First-principles data

compound, space group, system, measured, functional, remark, result
Cd₄Hg₂S₃TeSe₂, "Cm, No. 8", -3.6% biaxial strain in the (001) plane, -, DFT (r2SCAN), -, a 21.53 Å; lattice parameter b 4.158 Å; lattice constant c 7.263 Å; density ρ 6.294 g/cm^3; mean nearest-neighbour distance 2.553 Å; shortest center-to-vertex distance in the Te coordination polyhedron 2.747 Å
AgCo₂Al₃, "P4/mmm, No. 123", -, -, HISS, without LO-TO splitting, ω_max(Γ) 436 cm-1
Pd₃PtIn₄, "Pm, No. 6", -, -, DFT (r2SCAN), -, ΔEf -0.56 eV/atom
Mo₂Ru₄AgAl, "R3̄m, No. 166", -2.4% uniaxial strain along [0001], -, DFT (r2SCAN), without LO-TO splitting, ω_max(Γ) 389 cm-1
Na₃ReO₄, "I4̄2m, No. 121", -, -, DFT-LDA, -, static dielectric constant 8.4
Ba₃Au₂Zn₂As₄, "P3̄m1, No. 164", +1.5% uniaxial strain along [1-100], -, SevenNet-l3i5 (machine-learned potential), -, average volume per atom 27.2 A^3/atom
InGaAl₂P₄, "R3m, No. 160", -, -, hybrid DFT (HSE06), -, computed lowest direct band-gap energy E_dir 2.230 eV
AlB2-type TiB₂, "P6/mmm, No. 191", +2.4% biaxial strain in the (10-10) plane, -, DFT (r2SCAN), -, lowest optical phonon frequency at Γ (imaginary shown as negative) 471.8 cm-1
TiAlO₃, "R3̄, No. 148", -0.5% biaxial strain in the (0001) plane, -, DFT (r2SCAN), without LO-TO splitting, ω_max(Γ) 741 cm-1
Li₂ZnSi, "F4̄3m, No. 216", -, -, HLE16, -, average ε∞ 17.48; long-wavelength index of refraction (isotropic average) 4.181; double refraction (ne − no) 0.000
TaSn₃S₅Te₃, "Pm, No. 6", -, -, r2SCAN+rVV10, -, ΔEf -0.52 eV/atom
Mg₂Hg₂SeTe₃, "P4̄m2, No. 115", -, -, PET-OMat-S (machine-learned potential), -, lowest optical phonon frequency at Γ (imaginary shown as negative) 20.86 cm-1
Cu3PSe4, P-43m, -, "Cu3PSe4 (Pmn21): band gap = 1.4 eV (powder, 295 K, diffuse reflectance)", DFT (r2SCAN), -, computed E_gap 0.00 eV
Sc₂InYN₄, "Cmmm, No. 65", -, -, PET-OMAD-S (machine-learned potential), -, shear modulus (VRH average) 115.0 GPa; isotropic Young's modulus in the Voigt–Reuss–Hill (VRH) scheme 285.9 GPa; Hill-averaged Poisson ratio 0.243; polycrystalline longitudinal elastic wave velocity vl 7.582 km s⁻¹; isotropic aggregate VS 4.418 km s⁻¹; Debye temperature from elastic constants 631.8 K
YAl₂Ge₂, "P3̄m1, No. 164", -, -, hybrid DFT (HSE06), doubtful: it includes the strain energy of another functional's geometry, ΔEf -0.48 eV/atom
B4P2AsSb, Amm2, at 5 GPa, -, hybrid DFT (HSE06), -, computed lowest direct band-gap energy E_dir 1.383 eV
VIrO₄, "Cmmm, No. 65", -, -, PBEsol+DMFT, -, largest lasting magnetic moment of any d shell in the paramagnetic regime 1.692 Bohr magnetons; maximum instantaneous local moment of a d shell 2.176 Bohr magnetons; ratio of the quasiparticle effective mass to the band mass 1.432
TiSiO4, P63mc, -, -, DFT (PBEsol), doubtful, hole effective mass mh* harmonically averaged over directions 1.781 m₀
Nb₃CN₂, "P6̄2m, No. 189", -, -, r2SCAN+D3(BJ)-ATM, -, density of states N(E) averaged over approximately EF ± 0.2 eV 0.426 states/eV per atom
SnWMoS₆, "Cm, No. 8", +2% uniaxial strain along [010], -, rVV10, -, strain energy Es 3.849 meV/atom; uniaxial normal stress (compression negative) 2.943 GPa
SnGeSi₂O₈, "P2/m, No. 10", -, -, DFT (r2SCAN), -, hole effective mass mh* harmonically averaged over directions 1.331 m₀; shear modulus (VRH average) 160.4 GPa; isotropic Young's modulus in the Voigt–Reuss–Hill (VRH) scheme 402.0 GPa; Hill-averaged Poisson ratio 0.253; polycrystalline longitudinal elastic wave velocity vl 9.271 km s⁻¹
BeZn₂S₃, "Imm2, No. 44", at 3 GPa, -, DFT-LDA, without LO-TO splitting, ω_max(Γ) 586 cm-1
ZrAuGe2, P4/mmm, -, -, DFT (r2SCAN), doubtful, average vF 6.400 10⁵ m/s
ceria (CeO₂), "Fm3̄m, No. 225", +1.5% biaxial strain in the (111) plane, "unstrained CeO2 (Fm-3m): thermal conductivity = 14.1 W/(m K) (polycrystal, 95% dense, 295 K), thermal conductivity = 11.7 W/(m K) (320 K); unstrained CeO2 (fluorite, Fm-3m): thermal conductivity = 12 W/(m K)", PET-OMat-S+D3(BJ) (machine-learned potential), -, "lowest optical phonon frequency at Γ (imaginary shown as negative) 259.8 cm-1; isotropic average of the lattice thermal conductivity tensor at 300 K 12.42 W/mK; lattice thermal conductivity perpendicular to the c axis at 300 K 11.72 W/mK; κL,c(300 K) 13.84 W/mK; mean phonon thermal conductivity κph at 300 K, excluding phonon-isotope scattering 12.44 W/mK"